DFT results

Ba₃SnP₃ (P2₁/c, no. 14) by r²SCAN+rVV10 -> bulk modulus K 42 GPa
Sc₂Zr₃C₄ (C2/m, no. 12) by PBEsol -> E_f -0.76 eV atom⁻¹
HgGeS (P21/m) by r²SCAN+rVV10 -> ρ 6.97 g/cm3, energy above the convex hull of competing phases 78 meV per atom, atomisation energy per atom 2.73 eV atom⁻¹
Cu5O2(PO4)2 (P-1) by r²SCAN+U+rVV10 -> average volume per atom 10.8 A^3/atom; vs experimental value: volume 11.35 Å³/atom (diffraction)
AgCu₂SbTe₄ (I4̄2m, no. 121), interstitial fluorine atom (Fᵢ) by r²SCAN -> E_bind (single F interstitial) 2.43 eV, effective volume of one added fluorine atom 3.4 Å³, total magnetic moment of the cell with one extra F atom relative to the pristine cell 0.00 μ_B
W3CoB3 (Cmcm) by r²SCAN -> ρ 14.94 g/cm3, energy above the convex hull of competing phases -12 meV per atom, atomisation energy per atom 7.17 eV atom⁻¹, density of states at the Fermi energy 0.38 per eV per atom
alpha-Hf, NM calculation by r²SCAN -> average volume per atom 22.4 A^3/atom; vs experimental value: Hf (P63/mmc): volume 22.38 Å³/atom (diffraction)
CsThSe₂ (P6₃/mmc, no. 194) by r²SCAN+rVV10 -> magnetization M 0.00 μ_B/atom
Dy2Au3Ga5 (Ibam) by r²SCAN (remark: 4f moments left out) -> magnetization M 0.00 μ_B/atom
Pb₄Hf₃TiO₁₂ (Pm, no. 6) by r²SCAN -> self-trapped hole (STH) binding energy 0.11 eV, hole polaron level depth (ε_pol − E_VBM) 1.10 eV
Ba₃B₂N₄ (P2₁2₁2₁, no. 19) by r²SCAN+rVV10 -> E_f -1.27 eV atom⁻¹
ZnMnGeO₄ (Pnma, no. 62) by HSE06 -> calculated smallest direct gap 2.87 eV, ρ 5.18 g/cm3, energy above the convex hull of competing phases 30 meV per atom
calciotantite (CaTa₄O₁₁) by HSE06 -> calculated smallest direct gap 5.22 eV; vs experimental value: band gap 4.5 eV (optical transmission)
Y₃BiO₆ (R3̄, no. 148) by r²SCANh -> calculated smallest direct gap 3.79 eV, bandgap calculated with spin–orbit coupling (SOC) 3.36 eV, ρ 6.14 g/cm3, energy above the convex hull of competing phases 99 meV per atom
Tb₅SnTe₄ (I4/m, no. 87) by r²SCAN+rVV10 -> elongation of the Wulff shape 1, particle flatness (Wulff model) 1, weighted surface energy of the Wulff shape 0.67 J m-2, ΔEf (5 nm particle) -1.329 eV atom⁻¹, Wadell sphericity of the Wulff polyhedron 0.83, area fraction of {001} facets in the Wulff shape 34.3 %
Lu₇Y₈VO₁₆(O₂)₈ (Cm, no. 8) by HSE06 -> calculated electronic band gap 4.20 eV